DFT results

Compound & Space group & Case & Theory & Remark & Result & measured \\
\hline
AuAsTe$_2$(11-20) & P3m1 & 9.4 Å film & DFT (PBE) & - & theoretical energy gap 0.0 eV & - \\
Sr$_5$Si$_2$Se & P4/mmm & La on the Sr site (4-fold site), 5% La & WC & - & electronic DOS in a window of about ±0.4 eV centered on the Fermi energy 0.635 states/eV per atom & - \\
In$_2$BrCl & - & nanosheet & rSCAN & doubtful & ionization potential 5.1 eV & - \\
PtRuNb$_2$(110) & P4/mmm & 8.1 Å film & DFT (r2SCAN) & - & E$_{surf}$ 2.5 J m⁻² & - \\
BaSnS2 & P21/c & La substituting for Ba, 1 in 8 & DFT (PBE) & - & substitution energy 0.6 eV & - \\
MoNbS$_4$ & Cm & nanosheet, 2 layers & DFT (PBEsol) & - & WF 6.1 eV & - \\
HfZrW4 & F-43m & neutral Hf vacancy, 24-atom cell, from the pure elements & PET-OMat-S (machine-learned potential) & - & formation energy E$_f$ 5.4 eV & - \\
Na$_3$PSe$_4$ (sodium tetraselenophosphate) & P-42$_1$c & - & DFT (PBEsol) & - & theoretical minimum direct band gap 1.049 eV & - \\
InBP$_2$ & P3m1 & Ge on the In site, 1 in 9 & DFT (r2SCAN) & - & lattice parameter a 3.620 Å; c-axis length 6.296 Å; ⟨d$_{NN}$⟩ (dopant site, 4-fold coordination) 2.333 Å; change in average atomic volume -1.468 % & - \\
Zr3Se2S4 & P-1 & sheet, 1 layer & r2SCAN+D3(BJ) & - & E$_{vac}$ − E$_{CBM}$ 5.2 eV & - \\
InAlN$_2$ & P3m1 & S on the N site (site 2 of 6), 1 in 24 & PBE+D3(BJ) & doubtful & substitution energy 2.1 eV & - \\
GeSi5N8 & I-4 & neutral N vacancy (next to 1 Ge and 2 Si), 28-atom cell, from the pure elements & DFT (PBE) & - & formation energy E$_f$ 4.0 eV & - \\
SnRbCsI$_6$ & F-43m & neutral Rb vacancy, 36-atom cell & DFT (PBE) & doubtful: the moment doesn't fit the electron count, so bands are partly filled on this k-mesh & cell spin magnetic moment 0.875 Bohr magnetons; highest spin magnetic moment among all atomic sites 0.037 Bohr magnetons & - \\
HfTi3S7O & Amm2 & - & SevenNet-l3i5 (machine-learned potential) & doubtful: the cell and its end members may not have kept one structure & ΔE$_{mix}$ vs. Cmmm HfTi$_3$O$_8$ and Cmmm HfTi$_3$S$_8$ 45.59 meV/atom & - \\
GaInN$_2$(11-20) & P3m1 & 6.7 Å film & HSE06@PBE & - & theoretical minimum direct band gap 1.841 eV & In0.5Ga0.5N (alloy, wurtzite, P63mc): band gap = 1.75 eV (film, 295 K, optical absorption) \\
GeSb (germanium antimonide) & Fm-3m & - & DFT (PBEsol) & - & V/N 23 Å³ per atom & - \\
MnP-type nickel monosilicide(001) & Pnma & 11.0 Å film & DFT (PBEsol) & - & electronic DOS in a window of about ±0.2 eV centered on the Fermi energy 0.377 states/eV per atom & - \\
W3S5Se & - & neutral W vacancy (next to 5 S and 1 Se) in a sheet, 27-atom cell & GFN1-xTB (tight binding) & - & theoretical maximum gap around the Fermi energy 0.916 eV; theoretical E$_{LUMO}$ − E$_{HOMO}$ 0.341 eV & - \\
alpha-tin monoxide & - & nanosheet, 3 layers & DFT (LDA) & - & cleavage energy 0.6 J m⁻² & - \\
HfSrSe$_6$ & - & neutral Hf-on-Sr antisite defect in a sheet, 32-atom cell & DFT (PBE) & - & z$_{max}$ − z$_{min}$ of the atomic positions 8.581 Å; mean radial shift ⟨Δr⟩ of the defect's first neighbours (negative if inward) -0.268 Å; maximum atomic displacement in the host lattice 0.393 Å & - \\
CuAu$_6$ & R-3m & - & PET-MAD-S 1.6 (machine-learned potential) & - & E$_f$ 0.0 eV atom⁻¹ & - \\
InSc$_2$Y$_2$N$_5$(110) & I4/mmm & 4.8 Å film & DFT (LDA) & - & ionization potential 3.8 eV & - \\
Be3Ni & I4/mmm & - & DFT (PBE) & doubtful: it includes the strain energy of another functional's geometry & E$_f$ -0.3 eV atom⁻¹ & - \\
SrZrO$_3$ (SZO) & Imma & - & DFT (PBE) & - & ρ 5.334 g cm⁻³; Zr–neighbour distance averaged over the 6 closest atoms 2.105 Å & SrZrO3 (Pnma): density = 5.48 g/cm³ \\